rocksalt NdS
functional: SCAN
volume per atom: 23.8 Å³ per atom
experimental value: volume = 23.03 Å³/atom (diffraction)